Computed values

SnGeSi (Imm2), +3% uniaxial strain along [100], other dimensions held; DFT-r2SCAN; E_strain 8.353 meV atom⁻¹; uniaxial stress (tension positive) 3.513 GPa
Rb4SnO4 (P-1), +3% uniaxial strain along [100]; MACE-MPA-0 (machine-learned potential); V/N 24.1 Å^3/atom; vs expt.: unstrained Rb4SnO4 (P-1): volume = 22.45 Å³/atom (293 K, diffraction)
FePtNi2 (Pmmm), +1.6% biaxial strain in the (001) plane, other dimensions held; WC; net magnetization 1.10 Bohr magnetons per atom
Sr4RhTaO8 (C2/m); DFT-PBE (remark: doubtful: it includes the strain energy of another functional's geometry); ΔH_f -2.55 eV per atom
Sc2Ge2Te5 (P-3m1); rev-vdW-DF2; theoretical E_gap 0.63 eV
SnOSe (Cm); DFT-PBEsol; volumetric mass density 5.812 g/cm^3; average nearest-neighbor distance 2.320 Å; lattice constant a 11.74 Å; unit-cell edge length b 7.001 Å; c 6.876 Å; lattice parameter β (conventional cell) 120.3 deg
ScInSe2Te, nanosheet; HSE06+D3(BJ) (remark: doubtful); EA 4.47 eV
Cr2MoO9 (P4/mmm), at 5 GPa; PET-MAD-S 1.6 (machine-learned potential); V/N 12.0 Å^3/atom